Simulation summary

revPBE gives Zr3TiO8 (zirconium titanium oxide) (space group P-4m2) (external pressure of 7.5 GPa) a V/N of 11 Å3/atom.
r²SCAN predicts that magnesium germanium nitride (space group R3m) has an incompressibility of 147 GPa.
PBEsol predicts that ZrSn3O8 (zirconium tin oxide) (space group P2) (at the lattice parameters of Sn3GeO8) (remark: doubtful) has a harmonic mean of the directional hole effective masses of 2.729 m₀.
GW (G₀W₀@PBEsol) predicts that Ti2PtNiSn2 intermetallic (space group R3m) (at the lattice parameters of Zr2PtNiSn2) has a computed minimum vertical band gap of 1.170 eV.
PBE predicts that Ba2ZrTiO6 (space group Fm-3m) has a lattice constant a of 8.242 Å, a D_calc of 6.048 g/cc and an average nearest-neighbor distance of 2.197 Å.
PBE+D3(BJ) gives GePN3 (space group Amm2) a minimum optical phonon frequency ω_min at the Γ point (imaginary modes negative) of -79.95 cm^-1.
In experiments on unstrained InGaZnO4 (R-3m), the band gap is 3.5 eV (single crystal). HSE06 gives InGaZnO4 (space group R3m) (+1.6% biaxial strain in the (0001) plane) a computed band gap of 2.8 eV.
r²SCAN predicts that rock-salt ZrN (space group Fm-3m) (+2.25% uniaxial strain along [001]) has a DOS within ~0.2 eV of EF of 0.324 states/eV per atom and a mean Fermi speed of 10.33 10⁵ m/s.
In the lab, SiO2 (quartz, P3121) shows a band gap of 9.0 eV (approximate). PBEsol predicts that beta-quartz silicon(IV) oxide has a computed band gap of 5.5 eV.
Experimentally, unstrained Cu2O (Pn-3m) has a band gap of 2.1 eV (298 K). PBE0 gives Cu2O (space group Pn-3m) (+2.4% biaxial strain in the (110) plane, other dimensions held) a computed minimum vertical band gap of 2.699 eV.
In the lab, Mg0.25Zn0.75O (alloy, wurtzite, P63mc) shows a band gap of 3.8 eV (film, 300 K, optical absorption). HSE06@PBE gives MgZn3O4 (magnesium zinc oxide) (space group P3m1) (-3.6% isotropic strain within the (0001) plane) a computed minimum vertical band gap of 2.963 eV.
SevenNet-0 (machine-learned potential) predicts that Ba3Al2ZrO8 (barium aluminum zirconium oxide) (space group Cm) has a minimum optical phonon frequency ω_min at the Γ point (imaginary modes negative) of -48.65 cm^-1.
WC gives Ag3Co intermetallic (space group Imm2) a V/N of 15 Å3/atom.
PBE gives Cu3Al5 intermetallic (space group Pmm2) a V/N of 14 Å3/atom.
PBE predicts that stumpflite (PtSb) (+2% isotropic strain within the (0001) plane) has a DOS within ~0.2 eV of EF of 0.469 states/eV per atom, a mean Fermi speed of 7.866 10⁵ m/s, a ΔE vs. the undeformed cell of 9.689 meV atom⁻¹ and an average of the two in-plane principal stresses (tension taken as positive) of 3.683 GPa.
rigid-ion Morse (force field) gives rock-salt zinc monoxide an energy relative to zinc blende of -77.67 meV atom⁻¹.
PBE gives In3Ga4AlP8 (space group Pm) a lattice constant a of 6.961 Å, a b-axis length of 4.007 Å, a lattice parameter c of 13.30 Å, a D_calc of 4.081 g/cc, an average nearest-neighbor distance of 2.414 Å and a lattice angle β of the conventional cell of 99.90 degrees.
PBEsol predicts that PbSi5C3Ge3 (space group P3m1) (+0.75% strain applied along the [1-100] axis) has a lattice constant a of 3.611 Å, a lattice parameter c of 18.00 Å, a D_calc of 4.939 g/cc, an average nearest-neighbor distance of 2.085 Å, a minimum distance from Si to its nearest neighbors of 1.871 Å and a maximum first-shell bond length around silicon of 2.375 Å.
LDA gives HfTiN2 (hafnium titanium nitride) (space group Cm) (remark: doubtful: it includes the strain energy of another functional's geometry) an energy relative to the ordered C2/m structure of -0.576 meV atom⁻¹.
Measurements on MoSSe (Janus 2H-type monolayer, P3m1) find a highest zone-centre phonon of 444 cm⁻¹ (monolayer, 10 K, Raman). SevenNet-0+D3(BJ) (machine-learned potential) gives MoSSe (space group P-6m2) (remark: without LO-TO splitting) a maximum zone-center phonon frequency (no LO-TO splitting) of 436 cm^-1.
PET-OMat-S (machine-learned potential) gives Ge2SiN4 (space group Cc) (-1% biaxial strain in the (001) plane) a V/N of 11 Å3/atom.
r2SCAN+rVV10 gives CaSn2ZnO4 (calcium tin zinc oxide) (space group P4mm) (external pressure of 2 GPa) a V/N of 14 Å3/atom.
Stillinger-Weber (force field) gives Zn5HgTe6 (zinc mercury telluride) (space group P3m1) a Hill shear modulus of 18.91 GPa, an isotropic Young's modulus in the Voigt–Reuss–Hill (VRH) scheme of 50.34 GPa, an elastic constant C11 of 78.22 GPa, an elastic constant C12 of 38.12 GPa, an elastic constant C13 of 34.63 GPa and an elastic constant C33 of 76.96 GPa.
PBE+D3(BJ) gives alpha-SnO (space group P4/nmm) a DOS within ~0.2 eV of EF of 0.036 states/eV per atom and a relative total energy (Cmc21 phase taken as zero) of -123.6 meV atom⁻¹.
PBE predicts that CsRbSnCl6 (cesium rubidium tin chloride) (space group F-43m) has a ν_VRH of 0.282, a polycrystalline longitudinal sound velocity of 2.241 km s⁻¹, a speed of sound (shear waves, polycrystal) of 1.234 km s⁻¹ and a Debye temperature from elastic constants of 127.7 K.
PET-OMAD-S (machine-learned potential) predicts that HfZr2NbN4 (hafnium zirconium niobium nitride) (space group Cmmm) has a Hill shear modulus of 141.0 GPa and an isotropic Young's modulus in the Voigt–Reuss–Hill (VRH) scheme of 358.1 GPa.
As measured, unstrained SiC (phase not stated) has an electron mass of 0.6 m_e (mean value). PBE gives carborundum (space group P3m1) (+2% strain applied along the [0001] axis) an electron band mass of 0.35 m₀.
PBEsol predicts that CoRuNi2 intermetallic (space group C2/m) has an enthalpy of formation of 0.1 eV/atom.
r²SCAN predicts that CaZn3O4 (calcium zinc oxide) (space group Fmm2) (ordered I-42m structure) has a lattice constant a of 6.777 Å, a b-axis length of 6.781 Å, a lattice parameter c of 9.090 Å, a D_calc of 4.774 g/cc and an average nearest-neighbor distance of 2.010 Å.
r²SCAN predicts that Sr3Fe2TeO9 (space group P-3m1) has a magnetization M of 0.0 μB/atom.
PET-MAD-S 1.6 (machine-learned potential) gives zinc-blende magnesium selenide (space group F-43m) a V/N of 26 Å3/atom.
HSE06 gives GaSc5N6 (space group P-6m2) a computed band gap of 2.1 eV.